First-principles data

compound, space group, theory, theoretical band gap [eV], experiment
Sr2FeRuO6, "Fm-3m, No. 225", HSE06, 2.31, -
NaLiS, P63/mmc, HSE06, 4.23, -
PtGa2SiS6, "Pmn2_1, No. 31", r²SCAN+rVV10, 2.13, -
Nb2V5Cu3, "P4/mmm, No. 123", r²SCAN, 0.00, -
orthorhombic CoSe2, Pnnm, r²SCAN+rVV10, 0.00, "CoSe2 (pyrite, Pa-3): band gap = 0 eV (a metal, no gap)"
La2Si2O7 (lanthanum disilicate), "C2/m, No. 12", HSE06, 6.27, -
LiCrO2 (lithium chromium oxide), "Fd-3m, No. 227", r²SCAN+U, 3.43, -
Li2Sn3S4, "R-3m, No. 166", r²SCAN+rVV10, 0.00, -
Cr2CoGa, "P4/mmm, No. 123", r²SCAN, 0.00, -
ZnInGaS4, "I-4, No. 82", HSE06, 3.02, -
Al3OF7, Pmn21, GW (G0W0 from r²SCAN), 10.69, -
MnHfN2, "I4_1/amd, No. 141", r²SCAN, 0.00, -
Sr3ZrSe5, P-6m2, r²SCAN, 0.00, -
Y3ScP4, "R-3m, No. 166", HSE06, 0.00, -
BeCN2, "I-42d, No. 122", DD-RSH-CAM, 7.19, -
Mo3O4, I41/amd, r²SCAN+U, 2.07, -
NbVO5, "Pnma, No. 62", HSE06, 3.27, -
Sr3CaH6F2, F-43m, HSE06, 3.20, -
ZnAl2SiN4, "I-4, No. 82", r²SCAN, 3.94, -
MnCoAl, "P4_2/mnm, No. 136", r²SCAN, 0.00, -
Cu3MoO6, "P-1, No. 2", r²SCAN, 0.74, -
Mg3Al3N5, P1, DD-RSH-CAM, 4.40, -
Cr2RuSb6, Pmn21, r²SCAN+rVV10, 0.00, -
α-LiAlH4, P21/c, r²SCANh, 5.80, -
GdCuO2, "R-3m, No. 166", HSE06, 3.89, -
Rh2Si2Se, P-3m1, r²SCAN+rVV10, 0.00, -
CsTaS4, "P2_1, No. 4", GW (G0W0 from r²SCAN), 2.86, -
KScTeS, "R3m, No. 160", G0W0 with spin-orbit coupling, 1.84, -
Fe3Ge2Si, "P6/mmm, No. 191", r²SCAN, 0.00, -
LaCu3O6, R-3, r²SCAN, 0.21, -
ZnAl2Se4 (zinc aluminum selenide), "Imma, No. 74", r²SCAN, 1.14, "ZnAl2Se4 (I-4): band gap = 3.52 eV (13 K, optical energy gap)"
GeIr2O7, "C2/c, No. 15", r²SCAN, 0.00, -